Simulation summary

alpha-GeS
functional: GLLB-SC
hole mass (harmonic mean over directions): 0.649 m_e
experiment: hole mass = 1.59 m_e (orthorhombic layered, along b, 77 K, ARPES)

MgZn3O4 (Pmm2), -0.75% biaxial strain in the (001) plane
functional: SCAN
remark: doubtful
hole mass (harmonic mean over directions): 0.709 m_e